Simulation summary

crystal; space group; system; experiment; theory; remark; result
MnThO3; Pnma; -; -; r2SCAN+U; -; "density 8.41 g/cm³; energy above competing phases 141 meV/atom"
Cs2ThO3; C2/m; -; -; HSE06 hybrid DFT; -; calculated least direct gap 4.42 eV
Ca2ThO4; Cmcm; -; -; HSE06 hybrid DFT; -; calculated band gap 4.73 eV
K3Cu2F7; Immm; -; -; HSE06 hybrid DFT; -; net magnetic moment 0.00 μB per atom
HfTiAl; P6_3/mmc; -; -; r2SCAN meta-GGA; -; volume 18.1 Å³ per atom
RbWMo2S3; P2_1/m; -; -; r2SCAN+rVV10; -; "density 6.04 g/cm³; energy above competing phases 20 meV/atom; cohesive energy 5.22 eV/atom; states at Fermi level 0.03 per eV per atom"
Cs3ScCl6; I4/m; -; Cs3ScCl6 (Fm-3m): volume 34.44 Å³/atom (293 K, diffraction); r2SCAN+rVV10; -; volume 35.1 Å³ per atom
Co3Be4P; R-3m; -; -; r2SCAN meta-GGA; the magnetic order is undecided; "largest atomic moment 0.53 μB; magnetisation 0.00 T; size of the spin polarisation at Fermi level 0.0 %; lead of parallel spins over the best other order -3 meV per magnetic atom"
YMgTl; F-43m; -; YMgTl (P-62m): volume 24.92 Å³/atom (diffraction); r2SCAN meta-GGA; -; volume 28.6 Å³ per atom
LiGdPd2S4; P4_2/mmc; -; -; r2SCAN meta-GGA; -; calculated band gap 0.66 eV
Ba2Mn2O5; I4/mmm; -; -; r2SCAN+U; -; volume 14.1 Å³ per atom
CsTl4BrF4; Cmmm; gap: HSE06, wavelength: 589, thickness: 500; -; an independent-particle absorption spectrum (r2SCAN+rVV10, shifted to HSE06's gap); -; Abbe number 18.5
NiFe3O6; R3; -; -; r2SCAN+U; -; "density 5.37 g/cm³; states at Fermi level 0.271 per eV per atom"
Cs2KBiF6; Fm-3m; -; -; DFT (PBE); -; "density 4.47 g/cm³; energy above competing phases -34 meV/atom; cohesive energy 3.84 eV/atom"
NaSrRu2O6; I4/mmm; -; -; r2SCAN meta-GGA; -; volume 11.6 Å³ per atom
YAlSi; Cmcm; -; -; r2SCAN meta-GGA; -; "density 4.07 g/cm³; energy above competing phases -10 meV/atom; cohesive energy 4.79 eV/atom; states at Fermi level 0.28 per eV per atom"